First-principles data

Within r2SCAN, Zn2SeS (Pna2_1, No. 33) is found to have a shear modulus of 32 GPa and a Young's modulus of elasticity of 84 GPa.
BaRh2Ge2 (I4/mmm, No. 139) was studied in r2SCAN, where its V/N equals 21.4 A^3/atom.
Within r2SCAN, the hP12-WB2 (10-11) surface is found to have a surface energy per unit area of 2.72 J/m2.
Within r2SCAN, B2 PtAl (Pm-3m) is found to have a heat of formation of -0.98 eV atom⁻¹. As measured, PtAl (P213) has a formation enthalpy of -199.9 kJ/mol, or -1.036 eV/atom (quoted from the de Boer and Pretorius compilations).
Within r2SCAN, the (201) surface of Sc5Ir4Ga (P4/m) is found to have an E_vac − E_F of 3.80 eV.
Within r2SCAN, the (0001) surface of CaHf6C5Bi2 (R-3m) is found to have an E_vac − E_F of 3.13 eV.
Within HSE06, HgIn2S4 thiospinel is found to have a theoretical minimum direct energy gap of 1.70 eV and a theoretical E_g (with SOC) of 1.42 eV. When HgIn2S4 (Fd-3m) is measured, the smallest direct gap is 1.75 eV (optical reflection) and the band gap is 2.0 eV (spinel).
Within r2SCAN, Pt12CuAu5 (P31m) is found to have a bulk modulus B_0 of 226 GPa.
Within r2SCAN, Y6Nb3C8 (P-31m, No. 162) is found to have a ρ of 5.92 g/cm3, an energy relative to competing phases of 82 meV atom⁻¹, a cohesive energy of the solid of 6.63 eV atom⁻¹ and a total DOS at the Fermi energy of 0.26 per eV per atom.
Within G0W0@r2SCAN, tetragonal DyOCl (remark: 4f levels left out) is found to have a theoretical direct–fundamental quasiparticle gap difference (G₀W₀, electron–hole interaction neglected) of 0.04 eV.
Within PBEsol, a (20-21)-oriented surface of breithauptite (NiSb) (P6_3/mmc, No. 194) (nonmagnetic calculation) is found to have a surface energy per unit area of 0.99 J/m2.
Ti3Ni2Zn (Fd-3m, No. 227) was studied in r2SCAN (remark: the magnetic order is undecided), where its maximum atomic magnetic moment μ_max equals 0.17 μ_B, its magnetization equals 0.12 T, its Fermi-level spin polarization magnitude equals 57 % and its E(lowest non-FM order) − E(FM) equals 4 meV per magnetic atom.